Benchmark for Mn3WO6 (R-3)

Volume. Calculations give 11.95 Å³/atom with r2SCAN+U, 11.86 Å³/atom with r2SCAN+U+rVV10, 11.7 Å³/atom with DFT (r2SCAN), 11.75 Å³/atom with r2SCANh, 11.89 Å³/atom with hybrid DFT (HSE06) and 11.57 Å³/atom with r2SCAN+rVV10. Measurements give 11.96 Å³/atom (diffraction).